## aluminum orthotantalate (AlTaO4) [I4_1/a]
PBEsol results
computed E_gap: 3.5 eV

## galena (lead monosulfide) [Fm-3m], biaxially strained by -1.5% in the (001) plane
PBE results
volume per atom: 26 A^3/atom
experimental value: unstrained PbS (Fm-3m): volume 26.06 Å³/atom (250 K, diffraction)

## CuAu-I ordered In0.5Ga0.5As [P-4m2], uniaxial strain ∥ [110]: +2%
PET-OMat-S (machine-learned potential) results
lowest zone-center optical phonon frequency (negative if imaginary): 56.11 1/cm

## In6AlSb7 [R3]
r2SCAN results
remark: doubtful: the gap is so narrow that the bands may be crossed or inverted
computed minimum direct energy gap: 0.084 eV